Simulation summary

r2SCAN meta-GGA run on Pt5CuZn6 (Cmmm, no. 65) finished: mean atomic volume = 14 A^3/atom
r2SCAN meta-GGA run on Ti5Co2ZnIn2 (P4/mbm, no. 127) finished: mean atomic volume = 16 A^3/atom
r2SCAN meta-GGA run on HfTi2Mn9 (C2/m) finished: mean atomic volume = 15 A^3/atom
r2SCAN meta-GGA run on V4C (I41/amd, no. 141) finished: mean atomic volume = 12 A^3/atom
r2SCAN meta-GGA run on CoZr4S8 (C2/m, no. 12) finished: mean atomic volume = 20 A^3/atom
r2SCAN meta-GGA run on ScZn2Sn (P4/mmm) finished: mean atomic volume = 18 A^3/atom
r2SCAN meta-GGA run on YNiCu11 (C2/m) finished: mean atomic volume = 13 A^3/atom
r2SCAN meta-GGA run on LiPa5S8 (C2) finished: mean atomic volume = 20 A^3/atom
r2SCAN+rVV10 run on C16H20FeN14S2 (P-1, no. 2) finished: mean atomic volume = 10 A^3/atom
r2SCAN+rVV10 run on RbPbRhCl6 (P312, no. 149) finished: mean atomic volume = 31 A^3/atom
r2SCAN meta-GGA run on LaY2Ni4Ga2 (C2/m) finished: mean atomic volume = 18 A^3/atom
r2SCAN meta-GGA run on La8CuGa2 (C2/m, no. 12) finished: mean atomic volume = 30 A^3/atom
r2SCAN meta-GGA run on BaSeO4 (P21/c, no. 14) finished: mean atomic volume = 17 A^3/atom [experiment: BaSeO4 (Pnma): volume 15.63 Å³/atom (293 K, diffraction)]
r2SCAN meta-GGA run on BaGa2Sn4 (Cmmm, no. 65) finished: mean atomic volume = 28 A^3/atom
r2SCAN meta-GGA run on BaPtAl (Pnma, no. 62) finished: mean atomic volume = 27 A^3/atom
r2SCAN+rVV10 run on PON9 (P21/c, no. 14) finished: mean atomic volume = 14 A^3/atom [experiment: volume 14.06 Å³/atom (140 K, diffraction)]
r2SCAN meta-GGA run on NbRhCu (I4mm, no. 107) finished: mean atomic volume = 15 A^3/atom
r2SCAN meta-GGA run on MgTiAl2 (P4/mmm) finished: mean atomic volume = 17 A^3/atom
r2SCAN+rVV10 run on K2NbI2Br4 (C2/m, no. 12) finished: mean atomic volume = 34 A^3/atom
r2SCAN+rVV10 run on (AsCl3)3(Cl2) (Cm) finished: mean atomic volume = 32 A^3/atom
r2SCAN meta-GGA run on Rb6AgF8 (P-1, no. 2) finished: mean atomic volume = 20 A^3/atom
r2SCAN meta-GGA run on Ba2PdTeO6 (C2/m, no. 12) finished: mean atomic volume = 15 A^3/atom
r2SCAN meta-GGA run on Ba2LaAu6 (P6/mmm, no. 191) finished: mean atomic volume = 27 A^3/atom
r2SCAN+rVV10 run on Cs2Hg2Te2S (C2/m, no. 12) finished: mean atomic volume = 37 A^3/atom
r2SCAN+rVV10 run on KSmGeSe4 (P21, no. 4) finished: mean atomic volume = 29 A^3/atom [experiment: volume 28.80 Å³/atom (298 K, diffraction)]
r2SCAN meta-GGA run on Hf3Co2Ga4 (P-6, no. 174) finished: mean atomic volume = 16 A^3/atom
r2SCAN meta-GGA run on WRuB (C2/m, no. 12) finished: mean atomic volume = 12 A^3/atom
r2SCAN+U run on KPuVCl6 (P-31c) finished: mean atomic volume = 30 A^3/atom
r2SCAN+U+rVV10 run on alpha-MnCl2·4H2O finished: mean atomic volume = 10 A^3/atom [experiment: volume 10.82 Å³/atom (293 K, diffraction)]
r2SCAN meta-GGA run on Ca2Ag7Al3 (P2/m, no. 10) finished: mean atomic volume = 20 A^3/atom
r2SCAN meta-GGA run on Li2Sr2Al(PO4)3 (P21/c, no. 14) finished: mean atomic volume = 12 A^3/atom [experiment: volume 11.78 Å³/atom (293 K, diffraction)]
r2SCAN meta-GGA run on Co2Ni8Ir (C2/m) finished: mean atomic volume = 11 A^3/atom